DFT results

PBEsol gives HfMoSi<sub>2</sub>C<sub>4</sub> [P3m1, trigonal] ((0001) plane strained biaxially by +1%) a calculated band-gap energy of 0.00 eV.
As measured, unstrained AgAlS2 (I-42d) has a band gap of 3.13 eV (single crystal, room-temperature gap). DD-RSH-CAM predicts that AgAlS<sub>2</sub> [P3m1, trigonal] ((11-20) plane strained biaxially by +1.5%) has a calculated band-gap energy of 2.93 eV.
HSE06 gives VInO<sub>2</sub> [R-3m, rhombohedral] a calculated band-gap energy of 0.00 eV.
In the lab, BeSe (F-43m) shows a band gap of 4.0 eV. HSE06+D3 predicts that BeSe [P4/nmm, tetragonal] has a calculated band-gap energy of 3.59 eV.
In experiments on unstrained Li2O (Fm-3m), the band gap is 8.0 eV (single crystal). vdW-DF-C09 predicts that Li2O [P42/mnm] (+1.5% uniaxial strain along [100], other dimensions held) has a calculated band-gap energy of 3.23 eV.
r2SCAN gives CaWF6 [P312] a calculated band-gap energy of 0.00 eV.
PBEsol gives Cs<sub>2</sub>MoOF<sub>5</sub> [I4mm, tetragonal] a calculated band-gap energy of 1.04 eV.
Measurements on P3N5 (amorphous) find an optical gap of 5.1 eV (film, approximate value). GLLB-SC gives gamma-P<sub>3</sub>N<sub>5</sub> (-1% uniaxial deformation along [100]) a calculated band-gap energy of 4.99 eV.